Computed values

In the lab, Sn2Ta2O7 (Fd-3m) shows a = 10.48 Å (pyrochlore). DFT-r2SCAN predicts that Sn₂Ta₂O₇ [Fd3̄m, #227] has a unit cell dimension a of 10.635 Å.

Measurements on CuInS2 (I-42d) find a = 5.523, c = 11.12 Å. optB88-vdW predicts that roquesite (copper indium sulfide) has a unit cell dimension a of 5.572 Å and a c-axis lattice parameter of 11.234 Å.

In experiments on SiP (Cmc21), a = 3.526, b = 20.563, c = 13.666 Å (293 K, diffraction, on the paper's own axes). r2SCAN+D3 gives orthorhombic SiP [Cmc21] a unit cell dimension a of 3.510 Å, a b-axis lattice constant of 20.463 Å and a c-axis lattice parameter of 13.713 Å.

Experiment gives ErBiW2O9 (Pnma) a = 32.112, b = 5.64, c = 3.958 Å (293 K, diffraction, on the paper's own axes). rVV10 gives ErBiW2O9 [Pnma] a unit cell dimension a of 32.302 Å, a b-axis lattice constant of 5.705 Å and a c-axis lattice parameter of 3.963 Å.

Measurements on ZrCo2 (Fd-3m) find a = 6.933 Å (diffraction). optB86b-vdW predicts that cubic Laves phase ZrCo₂ has a unit cell dimension a of 6.845 Å.

PBE+D3 gives inverse spinel nickel ferrite [Imma, #74] (remark: D3 may have made this false) a unit cell dimension a of 5.853 Å, a b-axis lattice constant of 5.900 Å and a c-axis lattice parameter of 8.240 Å.

Experimentally, Ru2TiGe (Fm-3m) has a = 6.034 Å (polycrystal, 300 K, powder X-ray diffraction). HSEsol predicts that Ru2TiGe [Fm-3m] has a unit cell dimension a of 5.973 Å.

Measurements on GdRh (Pm-3m) find a = 3.435 Å (diffraction). DFT (LDA) gives GdRh [Pm3̄m, #221] a unit cell dimension a of 3.368 Å.

r2SCAN+D3 predicts that Na₂ZnGe₂S₆ [Cc, #9] has a unit cell dimension a of 7.188 Å, a b-axis lattice constant of 12.293 Å, a c-axis lattice parameter of 11.403 Å and a unit-cell angle β of 99.82 °.

When LaAlO3 (R-3c) is measured, a = 3.791 Å (perovskite, 298 K, pseudocubic). r2SCAN+D4 gives rhombohedral LaAlO3 [R-3c] a unit cell dimension a of 5.355 Å and a c-axis lattice parameter of 13.079 Å.

Experimentally, AlH3 (R-3c) has a = 4.449, c = 11.804 Å (powder). LAK gives AlH3 [R-3c] a unit cell dimension a of 4.537 Å and a c-axis lattice parameter of 11.768 Å.

When Ba4Ru3O10 (Cmce) is measured, a = 5.774 Å (single crystal, 300 K, single-crystal X-ray diffraction, on the paper's own axes). vdW-DF2 predicts that Ba4Ru3O10 [Cmce] has a unit cell dimension a of 5.943 Å, a b-axis lattice constant of 13.584 Å and a c-axis lattice parameter of 13.496 Å.

DFT-PBEsol predicts that double perovskite Ca₂AlTaO₆ has a unit cell dimension a of 5.344 Å, a b-axis lattice constant of 5.421 Å, a c-axis lattice parameter of 9.274 Å and a unit-cell angle β of 125.04 °.

When BiB3O6 (C2) is measured, a = 7.116, b = 4.993, c = 6.508 Å (monoclinic, crystal structure from earlier work, on the paper's own axes). HSE06+D3 predicts that BIBO (bismuth triborate) has a unit cell dimension a of 7.121 Å, a b-axis lattice constant of 4.936 Å, a c-axis lattice parameter of 6.489 Å and a unit-cell angle β of 105.00 °.

In experiments on Ni2TiGa (Fm-3m), a = 5.88 Å (diffraction). r2SCAN-L predicts that Heusler Ni₂TiGa has a unit cell dimension a of 5.864 Å.

When IrSe2 (Pnma) is measured, a = 20.94, b = 3.74, c = 5.93 Å (diffraction, on the paper's own axes). DFT-PBE predicts that iridium diselenide [Pnma, #62] has a unit cell dimension a of 21.239 Å and a c-axis lattice parameter of 6.014 Å.

As measured, Ba2GaSe4 (P21/c) has a = 13.239, b = 6.431, c = 20.643 Å (single crystal, single-crystal X-ray diffraction, on the paper's own axes). HSEsol predicts that Ba2GaSe4 [P21/c] has a unit cell dimension a of 13.133 Å, a b-axis lattice constant of 6.394 Å, a c-axis lattice parameter of 20.549 Å and a unit-cell angle β of 104.28 °.

DFT-HSE06 gives iridium(III) sulfide [Pbcn, #60] a unit cell dimension a of 8.448 Å, a b-axis lattice constant of 5.999 Å and a c-axis lattice parameter of 6.142 Å.

In the lab, Li2In2GeS6 (Cc) shows a = 12.165, b = 7.084, c = 12.131 Å (single crystal, 296 K, single-crystal diffraction, on the paper's own axes). HSE06+D3 predicts that Li₂In₂GeS₆ [Cc, #9] has a unit cell dimension a of 12.052 Å, a b-axis lattice constant of 6.936 Å, a c-axis lattice parameter of 12.030 Å and a unit-cell angle β of 110.62 °.

Experimentally, NaYbS2 (R-3m) has a = 3.895, c = 19.831 Å (rhombohedral alpha-NaFeO2 delafossite, hexagonal setting, X-ray diffraction). HSEsol gives NaYbS2 [R-3m] a unit cell dimension a of 3.888 Å and a c-axis lattice parameter of 19.622 Å.

Measurements on ZnSiAs2 (I-42d) find a = 5.61, c = 10.88 Å (chalcopyrite, 298 K). revPBE gives chalcopyrite zinc silicon arsenide a unit cell dimension a of 5.710 Å and a c-axis lattice parameter of 11.111 Å.

When LaSi (Pnma) is measured, a = 8.38, b = 3.99, c = 6.02 Å (diffraction, on the paper's own axes). AM05 predicts that FeB-type lanthanum monosilicide has a unit cell dimension a of 8.351 Å, a b-axis lattice constant of 3.961 Å and a c-axis lattice parameter of 5.984 Å.

When Ba2ZrS4 (I4/mmm) is measured, a = 4.854, c = 15.911 Å (single crystal, 100 K, single-crystal X-ray diffraction). revPBE+D3 gives Ba₂ZrS₄ [I4/mmm, #139] a unit cell dimension a of 4.933 Å and a c-axis lattice parameter of 15.660 Å.

When CoI2 (P-3m1) is measured, a = 3.97 Å (CdI2 type). LAK predicts that alpha-cobalt(II) iodide has a unit cell dimension a of 4.133 Å and a c-axis lattice parameter of 6.796 Å.

In experiments on Ta2AlC (P63/mmc), a = 3.07, c = 13.8 Å (MAX phase). RPBE predicts that Ta₂AlC MAX phase [P6₃/mmc, #194] has a unit cell dimension a of 3.107 Å and a c-axis lattice parameter of 14.039 Å.

As measured, RbSn2Br5 (I4/mcm) has a = 8.433, c = 14.735 Å (tetragonal, (NH4)Pb2Br5 type, 295 K, neutron powder diffraction). DFT-r2SCAN gives RbSn₂Br₅ [I4/mcm, #140] a unit cell dimension a of 8.492 Å and a c-axis lattice parameter of 15.022 Å.

Experiment gives AgAuTe4 (P2/c) b = 4.478 Å (X-ray structure refinement, on the paper's own axes). HSE06+D3 gives AgAuTe4 [P2/c] a unit cell dimension a of 8.821 Å, a b-axis lattice constant of 4.381 Å, a c-axis lattice parameter of 9.992 Å and a unit-cell angle β of 124.18 °.

Experimentally, Ca3WO6 (P21/c) has a = 5.54, b = 5.79 Å (powder XRD, on the paper's own axes). revPBE+D3 gives double perovskite tricalcium tungstate a unit cell dimension a of 5.530 Å, a b-axis lattice constant of 5.819 Å, a c-axis lattice parameter of 9.708 Å and a unit-cell angle β of 124.49 °.

In experiments on Cs3Cu2I5 (Pnma), a = 10.147, b = 11.675, c = 14.386 Å (diffraction, on the paper's own axes). PBE+D3 gives Cs₃Cu₂I₅ [Pnma, #62] a unit cell dimension a of 10.128 Å, a b-axis lattice constant of 11.601 Å and a c-axis lattice parameter of 14.188 Å.

Experimentally, PrH2 (Fm-3m) has a = 5.51 Å (fluorite, 298 K). vdW-DF3-opt2 predicts that praseodymium dihydride [Fm3̄m, #225] has a unit cell dimension a of 5.525 Å.

vdW-DF-cx gives KEuGeS₄ [P2₁, #4] a unit cell dimension a of 6.610 Å, a b-axis lattice constant of 6.445 Å, a c-axis lattice parameter of 8.701 Å and a unit-cell angle β of 108.12 °.

When Ti2InC (P63/mmc) is measured, a = 3.13, c = 14.06 Å (MAX phase). DFT-PBEsol predicts that Ti2InC [P63/mmc] has a unit cell dimension a of 3.108 Å and a c-axis lattice parameter of 14.034 Å.